Lu2NbVO8 (I-4), on the lattice of Ce2NbVO8; GGA-PBEsol; calculated band-gap energy 2.76 eV
paraelectric NbLiO$_3$, +3% [1$\bar{1}$00] uniaxial strain; HSE06@PBE; calculated band-gap energy 4.46 eV; vs experimental value: unstrained NbLiO3 (R3c): band gap 3.76 eV (powder, diffuse reflectance)
Bi$_3$Al$_2$Ga (Imm2, orthorhombic), fixed GaAl$_2$Sb$_3$ cell; GGA-PBEsol; calculated band-gap energy 0.00 eV
Al$_4$P$_3$As (R3m, rhombohedral), [1$\bar{1}$00]–[0001] shear strain: +2.25%; HSE03; calculated band-gap energy 1.80 eV
GaCl$_3$, 2D sheet, fixed ScCl$_3$ cell; HSE; calculated band-gap energy 5.09 eV
TaMoSe4 (P-6m2), +0.8% uniaxial strain along [11-20]; GGA-PBEsol; calculated band-gap energy 0.00 eV
BAl$_2$P$_3$ (P3m1, trigonal); r²SCAN; calculated band-gap energy 1.24 eV
cubic CdCsCl$_3$; PBE0@PBE; calculated band-gap energy 3.89 eV; vs experimental value: CdCsCl3 (P63/mmc): optical gap 4.75 eV (optical absorption)
K2MgZnH6 (Fm-3m); GGA-PBEsol; calculated band-gap energy 0.24 eV
TiZrPb$_2$O$_6$ (Pmm2, orthorhombic); HSE; calculated band-gap energy 3.44 eV
AlRuCo$_2$ (Fm$\bar{3}$m, cubic); LAK; calculated band-gap energy 0.00 eV
LiNbO3-type SnZnO$_3$ (R3c, rhombohedral), -1% [11$\bar{2}$0] uniaxial strain; PBE0@PBE; calculated band-gap energy 3.81 eV; vs experimental value: unstrained SnZnO3 (R3c): band gap 3.4 eV
NbCrO$_4$ (I$\bar{4}$m2, tetragonal); HSEsol; calculated band-gap energy 1.89 eV; vs experimental value: NbCrO4 (alloy, P42/mnm): band gap 2.39 eV (UV-vis diffuse reflectance)
baddeleyite-type HfO$_2$; HSE06@PBE; calculated band-gap energy 5.76 eV; vs experimental value: band gap 6.0 eV (monoclinic, approximate)
YPd2Si2 (I4/mmm); r²SCAN; calculated band-gap energy 0.00 eV; vs experimental value: band gap 0 eV (a metal, no gap)
TaScO$_4$ (P$\bar{4}$m2, tetragonal); WC; calculated band-gap energy 2.47 eV
1T-HfS$_2$, [1$\bar{1}$00]–[11$\bar{2}$0] shear strain: +2.25%; GW (G₀W₀@PBE); calculated band-gap energy 1.77 eV; vs experimental value: unstrained HfS2 (1T, CdI2-type, P-3m1): band gap 1.99 eV (300 K, optical absorption)
BN (P$\bar{6}$m2, hexagonal), biaxially strained by +2% in the (0001) plane, cell otherwise fixed; HSE; calculated band-gap energy 5.58 eV; vs experimental value: unstrained BN (P-6m2): optical gap 6.04 eV (deep-UV cryogenic micro-photoluminescence of the exciton)
Si$_2$GeO$_6$ (C2, monoclinic); SCAN; calculated band-gap energy 5.50 eV
Hg$_2$STe (P3m1, trigonal), +0.5% equibiaxial strain in (0001); HSE; calculated band-gap energy 0.00 eV
TbAs (Fm$\bar{3}$m, cubic), biaxially strained by -2.25% in the (001) plane, cell otherwise fixed; GGA-PBEsol; calculated band-gap energy 0.00 eV
tetragonal PbTiO3 (P4mm), -1% biaxial strain in the (001) plane; r2SCANh; calculated band-gap energy 3.07 eV
VAlO$_4$ (P$\bar{4}$2$_1$m, tetragonal), P = 16 GPa; r²SCAN; calculated band-gap energy 1.17 eV
TaAlO$_4$ (P$\bar{4}$m2, tetragonal), P = 1.5 GPa; HSE06@PBE; calculated band-gap energy 5.06 eV
GaAl$_2$In$_3$Se$_6$, 2D sheet; HSE06@PBE; calculated band-gap energy 2.39 eV
fergusonite NbYO$_4$, P = 5 GPa; HSE06@PBE; calculated band-gap energy 5.63 eV; vs experimental value: NbYO4 (C2/c) at ambient pressure: band gap 4.1 eV
Ga$_6$As$_3$PSb$_2$ (P1, triclinic); GGA-PBEsol; calculated band-gap energy 0.20 eV
Sc$_2$YN$_3$ (Immm, orthorhombic), -0.5% [100] uniaxial strain; HSEsol; calculated band-gap energy 0.83 eV
WCa$_2$TeO$_8$ (I$\bar{4}$, tetragonal); HSE06@PBE; calculated band-gap energy 4.79 eV
Mg$_2$Ag$_2$CO (R3m, rhombohedral); GGA-PBE; calculated band-gap energy 0.00 eV
SnGe (P63mc), -2.4% uniaxial strain along [0001]; GGA-PBEsol; calculated band-gap energy 0.00 eV
SiGe$_5$N$_8$ (Pm, monoclinic), +0.75% [001] uniaxial strain; HSE06@PBE; calculated band-gap energy 3.97 eV